Computed values

[DFT-HSE06] As₂Na₄Zn in R3̄m, -1.6% biaxial strain parallel to (0001) (remark: without LO-TO splitting): highest zone-center phonon frequency = 329 cm⁻¹
[HSEsol] FeNi₅ in P4/mmm: density of states within about 0.2 eV of the Fermi level = 0.415 states/eV per atom, spin polarisation near the Fermi level = -54.51 %, largest spin moment on one atom = 3.219 μB
[PET-OMat-S (machine-learned potential)] Al₃GaN₃P in Amm2, external pressure of 10 GPa: volume = 12.2 Å³ per atom
[DFT-HSE06] PbGe2Te3 in Cm, -1% biaxial strain in the (001) plane: calculated band gap = 0.94 eV
[DFT-r2SCAN] ordered Pt₅Si₀.₅Ge₀.₅ in P1̄: density of states within about 0.4 eV of the Fermi level = 0.753 states/eV per atom
[rSCAN] Zr4SiC2S in P-6m2: formation energy = -1.24 eV per atom
[DFT-HSE06] IrGa2 in Immm: density of states within about 0.4 eV of the Fermi level = 0.360 states/eV per atom, highest zone-centre vibration of the computed cell = 215.9 cm⁻¹
[DFT-r2SCAN] ordered In₀.₅Ga₀.₅N in Cm: lowest optical phonon at the zone centre (negative if imaginary) = 92.07 cm⁻¹
[DFT-r2SCAN] Ta5Mo2 in R-3m: resistivity at 300 K = 16.3 μΩ cm
[DFT-r2SCAN] NaBO2 in Cmc21, +1.5% uniaxial strain along [010]: volume = 12.8 Å³ per atom [experiment: unstrained NaBO2 (R-3c): volume = 11.08 Å³/atom (diffraction)]
[DFT-r2SCAN] CGeSi₂ in P3m1 (remark: without LO-TO splitting): highest zone-center phonon frequency = 771 cm⁻¹
[DFT-r2SCAN] Pb₂S₂SeSn in P3m1: formation energy = -0.59 eV per atom
[DFT-HSE06] CrHfN₃Ti in Imm2: volume = 10.1 Å³ per atom
[DFT-r2SCAN] BrH₂I₃Tl₂ in Fmm2, +1% biaxial strain parallel to (001): lowest optical phonon at the zone centre (negative if imaginary) = 17.73 cm⁻¹
[DFT-HSE06] CuAu-type IrNb, uniaxially strained by -1% along [100]: calculated band gap = 0.00 eV [experiment: unstrained IrNb (phase not stated): band gap = 0 eV (a metal, no gap)]
[DFT-PBEsol] Cd₃Mg₂S₄Se in R3m, ε_biax = +1.5% in the (101̄0) plane, all other strains zero (remark: without LO-TO splitting): highest zone-center phonon frequency = 354 cm⁻¹